First-principles data

Formula, Symmetry, Case, Method, Remark, Result, experiment
Sr2NCl, R-3m, +2% equibiaxial strain in (0001), PBEsol, -, theoretical band-gap energy 1.8 eV, -
W3Cr5, Cmm2, -, r²SCAN, -, mass density 12.73 g/cm³; mean NN distance 2.469 Å; lattice constant a 3.004 Å; length of lattice vector b 4.291 Å; cell length c 16.42 Å; mean distance between the chromium site and the 8 closest atoms 2.547 Å, -
Sc4InAlN6, Cm, -, PET-OMAD-S (machine-learned potential), -, atomic volume 11 A^3/atom, -
ZrSiC2, P3m1, -, PBEsol, -, atomic volume 13 A^3/atom, -
Y2PTe2Se, P-3m1, -, PBEsol, -, atomic volume 25 A^3/atom, -
Al4TeSe2S, P3m1, -, PBE+D3(BJ), -, electron effective mass 0.65 mₑ, -
Mo2SiGe3, Pm, 15 GPa, TPSS, -, theoretical band-gap energy 0.0 eV, -
AlB2-type YB2, -, +1% equibiaxial strain in (0001), r²SCAN, without LO-TO splitting, highest-frequency Γ mode without LO–TO splitting 602 cm^-1, -
InGaAl2N4, P-42m, -, PBEsol, without LO-TO splitting, highest-frequency Γ mode without LO–TO splitting 667 cm^-1, -
La3Ni3Si7, Amm2, -, PBE, -, atomic volume 18 A^3/atom, -
Ni, Im-3m, -, r²SCAN, -, net magnetization 0.6 Bohr magnetons per atom, "Ni (bcc, Im-3m): saturation moment per atom = 0.52 μB (film, grown on GaAs(100), thickness up to 3.5 nm)"
InAl3O6, R3, -, PBE, -, atomic volume 10 A^3/atom, -
NbMo, Cmmm, strained +1.5% in shear between [010] and [100], WC, -, electronic DOS in a window of about ±0.2 eV centered on the Fermi energy 0.637 states/eV per atom; average Fermi velocity 7.519 10⁵ m/s, -
rock-salt SnS, Fm-3m, -, SevenNet-l3i5 (machine-learned potential), -, longitudinal sound velocity v_l (polycrystalline) 4.176 km/s; S-wave velocity of the polycrystalline material 2.094 km/s; Debye temperature from elastic constants 239.2 K, "SnS (Pnma): longitudinal speed of sound = 3715 m/s (ultrasonic pulse echo), transverse speed of sound = 1701 m/s (ultrasonic pulse echo); SnS (phase not stated): Debye temperature = 270 K (80 K)"
PtTe2, Fd-3m, same cell size and shape as SnTe2, LDA, doubtful: the gap is so narrow that the bands may be crossed or inverted, theoretical minimum direct band gap 0.505 eV, "PtTe2 (layered 1T, P-3m1): band gap = 0.5 eV (monolayer, scanning tunneling spectroscopy)"
MnZrO3, R3c, -2% biaxial strain in the (0001) plane, rigid-ion Morse (force field), -, atomic volume 12 A^3/atom, -
ScAg2, I4/mmm, "uniaxial ε_[110] = +1.5%, ε_⊥ = 0", PET-OMat-S (machine-learned potential), without LO-TO splitting, highest-frequency Γ mode without LO–TO splitting 199 cm^-1, -
MgCd2ZnS4, P3m1, -, PET-OMat-S (machine-learned potential), -, bulk modulus 56 GPa, -
HfZrO3Se, Pmm2, -, PBEsol, -, frequency of the lowest Γ-point optical mode (negative values denote imaginary frequencies) 53.16 cm^-1, -
B2 WMo, Pm-3m, +0.75% equibiaxial strain in (001), r²SCAN, -, atomic volume 16 A^3/atom, -
fcc Ir, -, -, PBE, -, atomic volume 14 A^3/atom, volume = 14.15 Å³/atom (diffraction)
ScGa2Al3N6, Cm, -, PBE, -, mean distance between the scandium site and the 4 closest atoms 2.066 Å, -
In2GaAlSb4, Pmm2, uniaxially strained by -1.5% along [010], r²SCAN, -, maximum first-shell Al–neighbour separation r_max 2.691 Å; ⟨ε_⊥⟩ 0.379 %, -
RhCuAl2, P4/mmm, -1% biaxial strain in the (001) plane, PBEsol, without LO-TO splitting, highest-frequency Γ mode without LO–TO splitting 366 cm^-1, -